Computed values

compound	symmetry	method	volume [Å³ per atom]	observed
triclinic C8H10Br2N6Zn	P-1, no. 2	r2SCAN+rVV10	11.6	-
orthorhombic HfTaW	Imma, no. 74	DFT-r2SCAN	18.9	-
SrCo4Zn8	I4/mmm	DFT-r2SCAN	14.6	-
rhombohedral Rh2S3	R-3c, no. 167	DFT-r2SCAN	16.3	Rh2S3 (Pbcn): volume = 15.54 Å³/atom (diffraction)
monoclinic Ni3Rh2Ti4	C2/m, no. 12	DFT-r2SCAN	13.6	-
rhombohedral F18K2Nb6Sr	R-3, no. 148	DFT-r2SCAN	15.1	-
tetragonal IrNiPt	P4/nmm, no. 129	DFT-r2SCAN	13.4	-
La3EuO4Cl4	Pmm2	DFT-r2SCAN	19.2	-
monoclinic AsCa3P	C2/c, no. 15	r2SCAN+rVV10	28.8	-
monoclinic Br9Cs3In2Pu	C2/m, no. 12	r2SCAN+U	40.0	-
tetragonal AgZn	I41/amd, no. 141	DFT-r2SCAN	15.6	AgZn (Pm-3m): volume = 15.72 Å³/atom (diffraction)
monoclinic BeCl3In	C2/m, no. 12	r2SCAN+rVV10	24.2	-
orthorhombic Cu2InSr2	Immm, no. 71	DFT-r2SCAN	25.5	-
monoclinic Na2SnTe4Th	P2/m, no. 10	r2SCAN+rVV10	32.8	-
orthorhombic RhTi3	Immm, no. 71	DFT-r2SCAN	15.6	-
Ba2CrSe3	Pnma	r2SCAN+rVV10	29.8	-
cubic Cs2F6RbTl	Fm-3m, no. 225	DFT-r2SCAN	22.2	-
trigonal Cl6CsLiRu	P312, no. 149	r2SCAN+rVV10	29.5	-
tetragonal Ga2Ta	I41/amd, no. 141	DFT-r2SCAN	16.0	-
tetragonal CGe2Ti2Y2	I4/mmm, no. 139	DFT-r2SCAN	18.7	-
CsCaTiBr6	C2	r2SCAN+U+rVV10	38.5	-
rhombohedral AcCu3F12Rb2	R-3m, no. 166	DFT-r2SCAN	15.1	-
hexagonal N2SZr3	P63/mmc, no. 194	DFT-r2SCAN	13.8	-
BaMg2AuIn	I4mm	DFT-r2SCAN	27.6	-